At the LDA level, wurtzite AlN (P63mc) shows a static relative permittivity of 8.5. As measured, AlN (P63mc) has a static permittivity of 8.5 (wurtzite, 300 K).
At the LAK level, Li3CuF6 (Pna21, orthorhombic) (remark: doubtful: it includes the strain energy of another functional's geometry) shows a formation energy from the elements of -2.72 eV/atom.
At the HSEsol level, cubic perovskite RbMnF3 (Pm-3m, cubic) (fixed KMnF3 cell) shows a largest atomic spin magnetic moment of 4.594 μB.
At the WC level, Ba2ZnS3 (Pnma, orthorhombic) (-1.5% equibiaxial strain in (001), other strain components zero) shows a calculated E_g (direct) of 1.881 eV. Experimentally, unstrained Ba2ZnS3 (Pnma) has a band gap of 3.18 eV (powder, optical absorption spectrum).
According to r²SCAN, Na3As (Fm-3m, cubic) has a calculated energy gap of 0.85 eV.
At the SCAN level, ZrTi3O8 (Pm) (+2% uniaxial strain along [100], other dimensions held) shows a calculated energy gap of 3.26 eV.
According to PBE, MnCoSn2O6 (R3, rhombohedral) (remark: not the ground state; doubtful) has an average DOS within approximately ±0.2 eV of the Fermi level of 0.126 states/eV per atom and a spin polarisation in the vicinity of the Fermi level of 43.14 %.
At the PET-OMAD-S (machine-learned potential) level, SiSn (Imm2, orthorhombic) shows a bulk modulus B of 53 GPa.